Calculated properties

crystal	symmetry	system	functional	result	experiment
tungsten vanadium oxide WVO$_4$	No. 65	under biaxial strain of -0.5% in the (010) plane	PBE	lattice constant a 6.611 Å; lattice constant b 6.867 Å; lattice constant c 2.847 Å; density 7.676 g/cm³; mean distance to the nearest neighbour 1.961 Å; shortest distance from O to its first shell of neighbours 1.935 Å	-
tantalum niobium oxide Ta$_3$NbO$_{10}$	No. 6	under biaxial strain of +1.2% in the (001) plane	LDA	lattice constant a 5.689 Å; lattice constant b 3.563 Å; lattice constant c 11.72 Å; density 5.562 g/cm³; mean distance to the nearest neighbour 1.848 Å; shortest distance from Ta to its first shell of neighbours 1.801 Å	-
TlBiSSe	C2/m	-	PBE	lattice constant a 15.29 Å; lattice constant b 4.231 Å; lattice constant c 7.313 Å; density 7.450 g/cm³; mean distance to the nearest neighbour 2.985 Å; β of the conventional cell 98.95 °	-
tetragonal lithium metaborate	-	under uniaxial strain of -1.5% in the [001] direction	PBEsol	lattice constant a 4.214 Å; lattice constant c 6.433 Å; density 2.892 g/cm³; mean distance to the nearest neighbour 1.602 Å; shortest distance from O to its first shell of neighbours 1.484 Å; longest distance from O to its first shell of neighbours 1.484 Å	unstrained LiBO2 (I-42d): a = 4.196, c = 6.511 Å (X-ray diffraction); unstrained LiBO2 (P21/c): density 2.223 g/cm³ (298 K)
CdCs$_2$Se$_2$O$_6$	No. 166	under biaxial strain of +0.75% in the (10-10) plane	LDA	lattice constant a 5.738 Å; lattice constant c 20.31 Å; density 5.401 g/cm³; mean distance to the nearest neighbour 2.014 Å; shortest distance from Cd to its first shell of neighbours 2.299 Å; longest distance from Cd to its first shell of neighbours 2.314 Å	unstrained CdCs2Se2O6 (R-3m): a = 5.825, c = 20.801 Å (298 K, diffraction)
Hf-V-Ni compound Hf$_6$V$_7$Ni	No. 194	-	PBE	lattice constant a 8.041 Å; lattice constant c 8.669 Å	-
Eu-Pr-Co-Ga compound EuPrCoGa$_7$	No. 99	-	PBE+U	lattice constant a 4.298 Å; lattice constant c 10.77 Å	-
Sc2AlGaO6	Cm	-1.2% biaxial strain in the (010) plane	PBE	lattice constant a 11.81 Å; lattice constant b 3.110 Å; lattice constant c 6.331 Å; density 4.217 g/cm³; mean distance to the nearest neighbour 1.932 Å; shortest distance from Ga to its first shell of neighbours 1.865 Å	-
W2Mo2SSe7	P3m1	-0.8% biaxial strain in the (0001) plane	PBE+D3(BJ)	lattice constant a 3.237 Å; lattice constant c 25.42 Å; density 8.238 g/cm³; mean distance to the nearest neighbour 2.507 Å; shortest distance from S to its first shell of neighbours 2.410 Å; longest distance from S to its first shell of neighbours 2.410 Å	-
Mo2ZrN3	P-3m1	-2% biaxial strain in the (0001) plane	PBE	lattice constant a 2.938 Å; lattice constant c 16.81 Å; density 8.591 g/cm³; mean distance to the nearest neighbour 2.161 Å; shortest distance from N to its first shell of neighbours 2.109 Å; longest distance from N to its first shell of neighbours 2.328 Å	-
barium nickel pyrophosphate	No. 2	-	PBE+U	lattice constant a 5.337 Å; lattice constant b 7.479 Å; lattice constant c 7.661 Å	-
Al$_3$In$_3$N$_5$P	No. 156	under biaxial strain of +1.6% in the (0001) plane	r2SCAN	lattice constant a 3.435 Å; lattice constant c 16.97 Å; density 5.040 g/cm³; mean distance to the nearest neighbour 2.014 Å; shortest distance from P to its first shell of neighbours 2.418 Å; longest distance from P to its first shell of neighbours 2.555 Å	-